DFT results

Task: estimate the GGA-PBE result for In4O4TeSe (Cmmm) (on the lattice of Bi4O4TeSe).
Answer: N(E) within ~0.2 eV of E_F 0.292 states/eV per atom

Q: What does PBE+rVV10L give for MgAu4S6 (R-3m)?
A: The calculated VBM–CBM gap is 0.0 eV.

Q: What does GGA-PBE give for Cd3ZnTe2Se2 (Cmm2) (+0.5% biaxial strain in the (010) plane)?
A: The calculated VBM–CBM gap is 0.5 eV.

Q: What does Tersoff (force field) give for Si3C (R3m) (-3% uniaxial strain along [0001], other dimensions held)?
A: The lowest zone-center optical phonon frequency (negative if imaginary) is 227.6 cm⁻¹.

Q: What does GGA-PBEsol give for SrTiSi2 (Pmc21) (at 4 GPa)?
A: The unit cell dimension a is 3.635 Å, the b-axis length is 6.349 Å, the c is 7.064 Å, the crystallographic density D_x is 3.905 g cm⁻³, the average nearest-neighbor distance ⟨d_NN⟩ is 2.580 Å and the minimum distance from Si to its nearest neighbors is 2.381 Å.

Q: What does SevenNet-l3i5 (machine-learned potential) give for RhCo (P-6m2)?
A: The lowest zone-center optical phonon frequency (negative if imaginary) is 138.3 cm⁻¹.

Q: What does r²SCAN give for Pb2ZnO3 (C2/m)?
A: The volume is 20 Å³/atom.

Task: estimate the GGA-PBE result for Co (Fm-3m).
Answer: volume 11 Å³/atom
When it is measured, the volume is 11.17 Å³/atom (diffraction).